First-principles data

## WMo [Fd-3m]
r2SCAN meta-GGA results
net magnetic moment: 0.00 μB/atom

## Co2NbMoS6 [P63/mmc]
r2SCAN+rVV10 results
largest atomic moment: 1.52 μB
magnetisation: 0.00 T
size of the spin polarisation at Fermi level: 0.00 %
lead of parallel spins over the best other order: -90 meV per magnetic atom

## Ta5Ga2P [I4/mcm]
r2SCAN meta-GGA results
bulk modulus: 206 GPa

## FeSc2AlO6 [P-6m2]
r2SCAN+U results
gain of a spin spiral over the lowest collinear order: 16.4 meV per magnetic atom
twist of the spin spiral: 734 ° per nm
period of the spin spiral: 5 Å
angle from collinear of the spiral's nearest spins that turn: 60 °

## SrCuCrF6 [P212121]
r2SCAN+U results
volume: 13.6 Å³/atom

## YInW2N6 [Pbca]
r2SCAN meta-GGA results
formation energy: -0.73 eV/atom

## SrCoO2F [P4/nmm]
r2SCAN+U results
formation energy: -2.47 eV/atom

## Cr2SiO6 [P42/mnm]
HSE06 hybrid DFT results
largest atomic moment: 1.71 μB
magnetisation: 0.00 T
lead of parallel spins over the best other order: -19 meV per magnetic atom

## Mo3Fe (100) [Pm-3n]
DFT (PBEsol) results
surface energy: 3.27 J/m2

## MnScF7 [Imma]
r2SCAN+U results
bulk modulus: 28 GPa

## ScTiMn4 (11-23) [R3m]
r2SCAN meta-GGA results
surface energy: 1.76 J/m2

## PdTe4 [R-3m]
r2SCAN+rVV10 results
volume: 26.9 Å³/atom

## Co12Rh3Pt [Imm2], double counting: fixed, kelvin: 600
r2SCAN+DMFT at 600 K with a fixed double counting results
magnetic ions' share of the states at the poorer edge of the gap by DMFT, taken as 0 if there is no gap or a wide band sets it: 0.00 %

## BaCu2Te2 [I4/mmm], (105) surface
r2SCAN+rVV10 results
surface energy: 0.48 J/m2

## CoNbTe2 [P21/c], double counting: fixed, bands: r2scan, kelvin: 600
r2SCAN+DMFT at 600 K with a fixed double counting, paramagnetic results
paramagnet's gap by DMFT: 0.0 eV
mass enhancement by DMFT: 1.42
electronic heat capacity coefficient γ by DMFT, per formula unit: 11.8 mJ/(mol K²)
paramagnet's largest lasting local moment along one axis by DMFT: 0.33 μB
largest instantaneous local moment along one axis by DMFT: 1.73 μB

## ZrBe12 [I4/mmm]
r2SCAN meta-GGA results
shear modulus: 137 GPa
Young's modulus: 303 GPa

## Y2NiSi2 [C2/m]
r2SCAN meta-GGA results
density: 5.14 g/cm³
energy above competing phases: 15 meV/atom
cohesive energy: 5.31 eV/atom
states at Fermi level: 0.46 per eV per atom

## Y2SnBi [R-3m]
r2SCAN meta-GGA results
volume: 30.8 Å³/atom

## Zn3Sb2As4 [P21/c]
r2SCAN+rVV10 results
energy above competing phases: 7 meV/atom
cohesive energy: 2.69 eV/atom
states at Fermi level: 0.00 per eV per atom

## AlTiMo3N6 [P6322]
DFT (PBEsol) results
volume: 9.8 Å³/atom

## ZnSc2S4 [Pnma]
r2SCAN meta-GGA results
theoretical band gap: 1.98 eV
measured: ZnSc2S4 (Fd-3m): band gap = 2.07 eV (powder, diffuse reflectance)

## YFeCo4 [F-43m]
revTPSS results
theoretical band gap: 0.00 eV

## NaBi2VO6 [Cc]
r2SCAN+rVV10 results
net magnetic moment: 0.00 μB/atom

## CaCu4O3 [Pc]
r2SCAN meta-GGA results
net magnetic moment: 0.00 μB/atom